Relaxed structures from a DFT study of ZnO (P63mc) with Sn on 2.78% of the Zn sites (1.2×10²¹ cm⁻³); periodic array of neutral dopants, at the undoped r2SCAN lattice

They can include metastable forms, forms that only their symmetry keeps from distorting, and reference structures, such as a clean host or a free molecule. Many lattices were held, and may come from another functional.

A doped cell (36 O, 1 Sn and 35 Zn atoms), relaxed in r2SCAN on the undoped crystal's lattice:
72
Lattice="9.7064 0 0 4.8532 8.406 0 0 0 10.4233" pbc="T T T"
Zn 3.235 1.868 0.013
Zn 6.454 1.893 0.002
Zn 9.723 1.893 0.002
Zn 4.867 4.643 0.002
Zn 11.311 4.643 0.002
Zn 8.089 4.67 0.005
Zn 6.501 7.474 0.002
Zn 9.676 7.474 0.002
Sn 12.942 7.472 0.104
O 3.235 1.868 1.983
O 6.478 1.869 1.977
O 9.7 1.869 1.977
O 4.858 4.675 1.977
O 8.089 4.67 1.978
O 11.32 4.675 1.977
O 6.469 7.466 1.977
O 9.709 7.466 1.977
O 12.942 7.472 2.334
Zn 1.615 0.932 2.6
Zn 4.856 0.932 2.6
Zn 3.235 3.739 2.6
Zn 6.473 3.737 2.604
Zn 9.704 3.737 2.604
Zn 8.089 6.536 2.604
Zn 8.089 1 2.7
Zn 4.91 6.505 2.7
Zn 11.267 6.505 2.7
O 1.623 0.937 4.573
O 4.847 0.937 4.573
O 3.235 3.729 4.573
O 6.474 3.738 4.574
O 9.703 3.738 4.574
O 8.089 6.534 4.574
O 8.089 0.973 4.663
O 4.887 6.518 4.663
O 11.29 6.518 4.663
Zn 3.235 1.868 5.212
Zn 6.442 1.884 5.221
Zn 9.735 1.884 5.221
Zn 4.852 4.637 5.221
Zn 11.325 4.637 5.221
Zn 8.089 4.67 5.204
Zn 6.499 7.489 5.221
Zn 9.678 7.489 5.221
Zn 12.942 7.472 5.158
O 3.235 1.868 7.189
O 6.445 1.879 7.189
O 9.732 1.879 7.189
O 4.85 4.642 7.189
O 11.328 4.642 7.189
O 8.089 4.67 7.183
O 6.493 7.489 7.189
O 9.684 7.489 7.189
O 12.942 7.472 7.163
Zn 8.089 0.953 7.707
Zn 4.869 6.529 7.707
Zn 11.308 6.529 7.707
Zn 1.626 0.939 7.831
Zn 4.845 0.939 7.831
Zn 3.235 3.726 7.831
Zn 6.477 3.74 7.821
Zn 9.7 3.74 7.821
Zn 8.089 6.531 7.821
O 8.089 1.026 9.7
O 4.932 6.492 9.7
O 11.245 6.492 9.7
O 1.619 0.935 9.809
O 4.851 0.935 9.809
O 3.235 3.734 9.809
O 6.478 3.74 9.795
O 9.7 3.74 9.795
O 8.089 6.53 9.795
